First-principles data

[MACE-MPA-0 (machine-learned potential)] Cs₄TiSnI₁₂ in R-3m, No. 166: elastic stiffness coefficient c44 = 2.80 GPa
[SevenNet-l3i5 (machine-learned potential)] ordered HgS₀.₂Te₀.₈ in R3m, No. 160: elastic stiffness coefficient c44 = 10.17 GPa, Poisson's ratio (Voigt–Reuss–Hill average) = 0.347, polycrystalline longitudinal elastic wave velocity vl = 2.615 km/s, isotropic aggregate VS = 1.265 km/s, θD from elastic constants = 129.5 K
[SevenNet-l3i5 (machine-learned potential)] SrFeCO2 in P4/mmm: elastic stiffness coefficient c44 = 57.78 GPa
[GGA-PBE] W in Im-3m, No. 229: elastic stiffness coefficient c44 = 142.1 GPa, Poisson's ratio (Voigt–Reuss–Hill average) = 0.292, polycrystalline longitudinal elastic wave velocity vl = 5.144 km/s, isotropic aggregate VS = 2.790 km/s, θD from elastic constants = 366.8 K [experiment: C44 = 160.8 GPa (bcc, 298 K), Poisson's ratio = 0.29 (bcc), longitudinal speed of sound = 5410 m/s, transverse speed of sound = 2.89 km/s (polycrystal, 295 K), Debye temperature = 312 K (298 K)]
[MACE-MPA-0 (machine-learned potential)] KLuSn₂O₆ in P4/mmm, No. 123: elastic stiffness coefficient c44 = 69.85 GPa
[GGA-PBEsol] In₂GaP₃ in P3m1, No. 156, on the lattice of In2GaAs3: elastic stiffness coefficient c44 = 30.31 GPa, Poisson's ratio (Voigt–Reuss–Hill average) = 0.179, polycrystalline longitudinal elastic wave velocity vl = 4.542 km/s, isotropic aggregate VS = 2.841 km/s, θD from elastic constants = 313.1 K
[EAM (force field)] TiCoAl₂ in P4/mmm, No. 123: elastic stiffness coefficient c44 = 57.02 GPa, Poisson's ratio (Voigt–Reuss–Hill average) = 0.330
[SevenNet-l3i5+D3(BJ) (machine-learned potential)] ordered InSe₀.₅S₀.₅ in R3m, No. 160: elastic stiffness coefficient c44 = 6.57 GPa
[PET-OMAD-S (machine-learned potential)] In₃La₃TlGa₂ in P-6, No. 174: elastic stiffness coefficient c44 = 31.50 GPa, Poisson's ratio (Voigt–Reuss–Hill average) = 0.301, polycrystalline longitudinal elastic wave velocity vl = 3.405 km/s, isotropic aggregate VS = 1.815 km/s, θD from elastic constants = 204.5 K
[PET-MAD-S 1.6 (machine-learned potential)] ZrNbC₂ in P4/mmm, No. 123: elastic stiffness coefficient c44 = 140.0 GPa, Poisson's ratio (Voigt–Reuss–Hill average) = 0.222, polycrystalline longitudinal elastic wave velocity vl = 8.142 km/s, isotropic aggregate VS = 4.867 km/s, θD from elastic constants = 698.8 K
[PBE+D3] ordered InTe₀.₅Se₀.₅ in R3m, No. 160 (remark: doubtful): elastic stiffness coefficient c44 = 8.21 GPa, Poisson's ratio (Voigt–Reuss–Hill average) = 0.287
[MACE-MPA-0 (machine-learned potential)] Ta₂VN₃ in P3, No. 143: elastic stiffness coefficient c44 = 86.45 GPa, Poisson's ratio (Voigt–Reuss–Hill average) = 0.350, polycrystalline longitudinal elastic wave velocity vl = 5.902 km/s, isotropic aggregate VS = 2.833 km/s, θD from elastic constants = 430.0 K
[rVV10] ordered GaTe₀.₂₅Se₀.₇₅ in P3m1, No. 156: elastic stiffness coefficient c44 = 7.86 GPa
[GGA-PBEsol] YScN₂ in P4/mmm, No. 123: elastic stiffness coefficient c44 = 141.6 GPa, Poisson's ratio (Voigt–Reuss–Hill average) = 0.198, polycrystalline longitudinal elastic wave velocity vl = 8.460 km/s, isotropic aggregate VS = 5.192 km/s, θD from elastic constants = 728.7 K
[SevenNet-0 (machine-learned potential)] YAl₄N₅ in R-3m, No. 166: elastic stiffness coefficient c44 = 116.9 GPa, Poisson's ratio (Voigt–Reuss–Hill average) = 0.340, polycrystalline longitudinal elastic wave velocity vl = 8.575 km/s, isotropic aggregate VS = 4.218 km/s, θD from elastic constants = 660.0 K
[GGA-PBEsol] Ni₂AgGe in Fm-3m, No. 225: elastic stiffness coefficient c44 = 17.36 GPa, Poisson's ratio (Voigt–Reuss–Hill average) = 0.471, polycrystalline longitudinal elastic wave velocity vl = 4.399 km/s, isotropic aggregate VS = 1.026 km/s, θD from elastic constants = 149.5 K
[SevenNet-0 (machine-learned potential)] Na₂PtC₂ in P-3m1, No. 164: elastic stiffness coefficient c44 = 7.57 GPa, Poisson's ratio (Voigt–Reuss–Hill average) = 0.266
[PET-OMat-S (machine-learned potential)] ordered Ge₀.₁₂₅Si₀.₈₇₅C in P3m1, No. 156: elastic stiffness coefficient c44 = 150.6 GPa, Poisson's ratio (Voigt–Reuss–Hill average) = 0.163, HV (empirical estimate) = 26.95 GPa, polycrystalline longitudinal elastic wave velocity vl = 11.18 km/s, isotropic aggregate VS = 7.096 km/s, θD from elastic constants = 1054 K
[MACE-MPA-0 (machine-learned potential)] Al₂NP in P-4m2, No. 115: elastic stiffness coefficient c44 = 79.85 GPa, Poisson's ratio (Voigt–Reuss–Hill average) = 0.318, HV (empirical estimate) = 7.934 GPa, polycrystalline longitudinal elastic wave velocity vl = 8.406 km/s, isotropic aggregate VS = 4.346 km/s, θD from elastic constants = 590.4 K
[EAM (force field)] Fe4CoPtNi2 in P4mm (remark: doubtful: it relaxed to a cell whose proportions differ from the given one's by over 8%): elastic stiffness coefficient c44 = 115.2 GPa
[PET-OMat-S (machine-learned potential)] ordered Sn₀.₅Ge₀.₅C₇ in P-42m, No. 111: elastic stiffness coefficient c44 = 273.7 GPa
[PET-OMat-S (machine-learned potential)] TiVC₂ in P4/mmm, No. 123: elastic stiffness coefficient c44 = 177.6 GPa, Poisson's ratio (Voigt–Reuss–Hill average) = 0.218, polycrystalline longitudinal elastic wave velocity vl = 10.04 km/s, isotropic aggregate VS = 6.028 km/s, θD from elastic constants = 935.7 K
[PET-OMat-S (machine-learned potential)] Y₂CN in R-3m, No. 166: elastic stiffness coefficient c44 = 84.45 GPa, Poisson's ratio (Voigt–Reuss–Hill average) = 0.263, polycrystalline longitudinal elastic wave velocity vl = 6.498 km/s, isotropic aggregate VS = 3.685 km/s, θD from elastic constants = 488.1 K
[GGA-PBE] face-centered cubic Pt: elastic stiffness coefficient c44 = 62.69 GPa [experiment: C44 = 76.5 GPa (single crystal, 300 K)]